Computed values

Compound, Space group, Theory, Volume [Å³ per atom], experiment
C10H7NO2, "P-1, #2", r2SCAN+rVV10, 9.5, "volume = 10.24 Å³/atom (193 K, diffraction)"
Sc5ZrSn3, "P63/mcm, #193", r2SCAN, 22.4, -
Ag2In2Bi, P4/mbm, r2SCAN, 23.4, -
Zr5Ru6Zn, "Immm, #71", r2SCAN, 16.6, -
BaAgRu2O8, C2/m, r2SCAN, 16.8, -
Ag8In2Al, "C2/m, #12", r2SCAN, 18.5, -
CaMg6, Pnma, r2SCAN, 25.5, -
LaPt4P6, "C2/c, #15", r2SCAN, 17.5, -